Calculated properties

1. InAlS3 (R3c): mBJ hole eff. mass (directional harmonic avg.) 0.799 m₀
2. Ta5VRhNi (P1): PET-OMat-S (machine-learned potential) average volume per atom 16.3 Å³ per atom
3. Zn4S2SeTe (P3m1), +1% strain applied along the [0001] axis: SevenNet-0+D3(BJ) (machine-learned potential) strain energy 0.563 meV/atom, uniaxial stress (+ tensile, − compressive) 0.807 GPa
4. perovskite potassium tantalate: BLYP G_VRH 119.7 GPa, Young's modulus (Voigt–Reuss–Hill average) 292.9 GPa, stiffness matrix element C11 392.0 GPa, stiffness matrix element C12 69.26 GPa, stiffness matrix element C44 97.83 GPa [measured: shear modulus = 124 GPa, Young's modulus = 316 GPa, C11 = 434.4 GPa (cubic perovskite, single crystal, Brillouin scattering), C12 = 102.7 GPa (cubic perovskite, single crystal, Brillouin scattering), C44 = 99 GPa (cubic perovskite, single crystal, Brillouin scattering)]
5. Cd3AsCl3 (Pm): r²SCAN average volume per atom 31.2 Å³ per atom [measured: Cd3AsCl3 (Pnma): volume = 26.93 Å³/atom (diffraction)]
6. V6WFe (Amm2): PBEsol near-Fermi-level density of states (DOS, window half-width ≈ 0.2 eV) 1.073 states/eV per atom, G_VRH 57.01 GPa, Young's modulus (Voigt–Reuss–Hill average) 157.8 GPa, Poisson's ratio ν_H in the Hill approximation 0.384, longitudinal acoustic velocity (polycrystalline average) 5.852 km s⁻¹, S-wave velocity of the polycrystalline material 2.541 km s⁻¹
7. mazorite (Ba3P2O8): r²SCAN average volume per atom 14.7 Å³ per atom [measured: volume = 14.63 Å³/atom (300 K, diffraction)]
8. K2AgBr7 (I4/mmm): LDA wavenumber of the lowest-lying optical phonon at the Brillouin zone centre (negative if imaginary) -40.54 cm⁻¹
9. CuPtCo2O4 (P2/m): TM reflectivity at 589 nm 40.45 %, RI at 589 nm 3.084, 589 nm extinction coefficient 2.009, RI at 193 nm 1.644, 193 nm extinction coefficient 1.688
10. SrPb2SnTe3S (Pm), on the lattice of CaPb2SnTe3S: HSE06 computed VBM–CBM gap 1.02 eV
11. Y5Ti3Sb8 (R-3m): MACE-MPA-0 (machine-learned potential) compression modulus 63 GPa
12. HfZrSiP (P-6m2): PET-MAD-S 1.6 (machine-learned potential) E_f -1.08 eV/atom
13. isoferroplatinum (FePt3), +0.8% isotropic strain within the (001) plane: PBEsol (remark: not the ground state) near-Fermi-level density of states (DOS, window half-width ≈ 0.2 eV) 1.197 states/eV per atom, average Fermi velocity 3.030 10⁵ m/s, spin polarization around the Fermi energy -42.26 %, max. atomic spin moment m_s 3.205 μB, strain energy 1.784 meV/atom, average in-plane normal stress (+ tensile, − compressive) 2.491 GPa [measured: unstrained FePt3 (Cu3Au type, Pm-3m): ordered moment = 3.3 μB (for Fe, atomically ordered, neutron diffraction)]
14. Au2LiSb (P4/mmm): PET-MAD-S 1.6 (machine-learned potential) E_f -0.21 eV/atom
15. powellite (calcium molybdate): HSE06 computed VBM–CBM gap 5.05 eV [measured: band gap = 4.5 eV (tetragonal scheelite, single crystal, optical absorption)]
16. TaHf7N4 (P3m1), -1.6% biaxial strain in the (0001) plane: PET-OMat-S (machine-learned potential) average volume per atom 14.9 Å³ per atom
17. CaZn (Cmcm), +3.6% shear deformation between [100] and [010]: MS2 (remark: doubtful) average Fermi velocity 4.979 10⁵ m/s
18. Mg4SiGe3P2As6 (P1): HSEsol computed lowest direct band-gap energy E_dir 1.822 eV
19. fluorine (F) (R-3m), 6 GPa: HSE06+D3 (remark: doubtful: two programs disagree under rVV10) computed lowest direct band-gap energy E_dir 5.413 eV, hole eff. mass (directional harmonic avg.) 3.036 m₀
20. copper (Cu) (Im-3m): EAM (force field) G_VRH 22.97 GPa, Young's modulus (Voigt–Reuss–Hill average) 64.87 GPa, ΔE vs. FCC 28.36 meV/atom, Poisson's ratio ν_H in the Hill approximation 0.412 [measured: Cu (Fm-3m): Poisson's ratio = 0.34 (isotropic); Cu (fcc, Fm-3m): shear modulus = 48 GPa, Young's modulus = 125 GPa]
21. Ti4CdC2As (P-6m2): r2SCAN+rVV10 (remark: doubtful: it includes the strain energy of another functional's geometry) E_f -0.84 eV/atom
22. Lu8O8H7F (R3m), 10 GPa: HSE06 average volume per atom 11.1 Å³ per atom
23. Sb4GaAs5 (I-4): PET-OMat-S (machine-learned potential) average volume per atom 28.5 Å³ per atom
24. Y3PdNiCuSi3 (P-6), +2.4% biaxial strain in the (0001) plane: WC near-Fermi-level density of states (DOS, window half-width ≈ 0.2 eV) 0.335 states/eV per atom